formula & symmetry & case & method & remark & result & experimental value \\
\hline
SrBiO$_2$Cl & Cmcm, #63 & - & DFT-HSE06 & - & computed VBM–CBM gap 4.5 eV & band gap = 3.5 eV (powder) \\
SnGe3Br8 & P-6m2 & -4.5% biaxial strain in the (0001) plane, other dimensions held & rev-vdW-DF2 & - & elastic strain energy 22.62 meV/atom; mean in-plane stress σ$_∥$ (positive = tensile) -2.618 GPa & - \\
Ca4Cr2O7 & Cmce & - & PBE+U & - & V/N 13 Å3/atom & - \\
Cs$_2$LiInBr$_6$ & I4/mmm, #139 & - & HSE06@PBE & - & computed VBM–CBM gap 2.6 eV & - \\
LaScBr$_4$Cl$_2$ & Pm, #6 & [001] axis strained by +1.5%, remaining dimensions unchanged & DFT-PBEsol & doubtful: it relaxed to a cell whose proportions differ from the given one's by over 8% & electron effective mass 1.92 m₀ & - \\
WS$_2$ & P6$_3$/mmc, #194 & ε$_{biax}$ = -1.2% in the (0001) plane & MACE-MPA-0+D3(BJ) (machine-learned potential) & - & V/N 18 Å3/atom & unstrained WS2 (P63/mmc): volume = 17.68 Å³/atom (diffraction) \\
In2Ga2AlN5 & C2221 & - & PET-OMAD-S (machine-learned potential) & - & V/N 13 Å3/atom & - \\
RuPdNi2Ge4 & Pm & - & DFT-PBE & - & shortest center-to-vertex distance in the Ru coordination polyhedron 2.390 Å; longest Ru–X distance (X = first-shell neighbor) 2.568 Å & - \\
CdZn$_3$SeTe$_3$ & Pmm2, #25 & - & Stillinger-Weber (force field) & - & bulk elastic modulus 54 GPa & - \\
ZnTe & P6$_4$22, #181 & - & DFT-r2SCAN & without LO-TO splitting & highest Γ-point phonon frequency 190 1/cm & ZnTe (zinc blende, F-43m): highest zone-centre phonon = 177 cm⁻¹ (single crystal, 300 K, off-resonance Raman) \\
Cu$_2$InAlO$_4$ & P2/m, #10 & - & DFT-PBEsol & - & hole effective mass (harmonic mean over directions) 1.085 m₀ & - \\
Ti$_{10}$Ge$_5$Si & Amm2, #38 & ε$_{biax}$ = +2% in the (100) plane & DFT-PBEsol & - & longest Ti–X distance (X = first-shell neighbor) 3.354 Å; strain along the (100) plane normal -0.722 % & - \\
FeCo$_2$Ni & P4/mmm, #123 & ε$_{biax}$ = +3.6% in the (001) plane & EAM (force field) & - & V/N 11 Å3/atom & - \\
α-CsCl & - & ε$_{biax}$ = +0.5% in the (111) plane & DFT-PBEsol & - & elastic strain energy 0.168 meV/atom; mean in-plane stress σ$_∥$ (positive = tensile) 0.162 GPa & - \\
Sr$_2$FeNbO$_6$ & P4/mmm, #123 & ε$_{biax}$ = +4.5% in the (110) plane & DFT-r2SCAN & - & V/N 13 Å3/atom & - \\
Bi$_2$O$_2$Se & I4/mmm, #139 & ε_[001] = -1.6%, uniaxial & GW (G0W0@PBE) & - & computed minimum vertical band gap 2.036 eV & - \\
GaAlNAs & Pmm2, #25 & - & DFT-r2SCAN & - & electronic density of states near the Fermi level (within about 0.2 eV) 0.084 states/eV per atom & - \\
Ge2HfN4 & Pm & - & DFT (LDA) & - & computed VBM–CBM gap 1.7 eV & - \\
PdAg$_3$ & I4/mmm, #139 & ε_[001] = -1.5%, uniaxial & PET-OMat-S (machine-learned potential) & - & V/N 17 Å3/atom & - \\
HfSnGe$_2$O$_8$ & Cmmm, #65 & - & DFT-PBEsol & - & electron effective mass 0.28 m₀ & - \\
HfGeSi$_4$N$_8$ & Pm, #6 & - & DFT-r2SCAN & - & computed VBM–CBM gap 3.3 eV & - \\
Al$_2$GaAs$_3$ & I$\bar{4}$m2, #119 & - & DFT (LDA) & without LO-TO splitting & highest Γ-point phonon frequency 390 1/cm & - \\
Si$_3$Ge$_3$N$_8$ & Pm, #6 & under +1.5% shear between [100] and [010] & HSE06@PBE & - & computed VBM–CBM gap 4.6 eV & - \\
Li2PdH4 & I4/mmm & - & DFT-PBE & without LO-TO splitting & highest Γ-point phonon frequency 1886 1/cm & - \\
Ti$_2$WMoC$_4$ & C2/m, #12 & ε$_{biax}$ = +2% in the (001) plane & DFT-r2SCAN & - & longest Ti–X distance (X = first-shell neighbor) 2.204 Å; strain along the (001) plane normal -0.977 % & - \\
ZnSnO$_2$ & Pmm2, #25 & pressure: 2 GPa & PBEsol+D3(BJ) & - & computed VBM–CBM gap 1.2 eV & - \\
ZrSi$_4$C$_5$ & R3m, #160 & - & GFN1-xTB (tight binding) & - & computed minimum vertical band gap 0.911 eV & - \\
Bi$_2$Se$_2$Te & - & 2D sheet & HSE06@PBE & - & electron affinity 4.7 eV & - \\
MgTiO$_3$ & P4mm, #99 & - & DFT-PBEsol & doubtful & electron effective mass 0.94 m₀ & - \\
NbCrMo & P3m1, #156 & at the lattice parameters of NbWMo & WC & - & electronic density of states near the Fermi level (within about 0.2 eV) 0.647 states/eV per atom; Fermi-surface average of v$_F$ 5.837 10⁵ m/s & - \\
Mn$_6$Pt$_5$Ni & Pmmm, #47 & - & DFT-PBE & - & length of lattice vector a 2.916 Å; b 6.890 Å; c-axis length 8.788 Å; theoretical density 12.83 g cm⁻³; average nearest-neighbour interatomic distance 2.659 Å & - \\
orthorhombic CaTiO3 & Pnma & +1% uniaxial strain along [001], other dimensions held & DFT-PBEsol & - & elastic strain energy 0.961 meV/atom; σ (uniaxial, tension positive) 3.101 GPa & - \\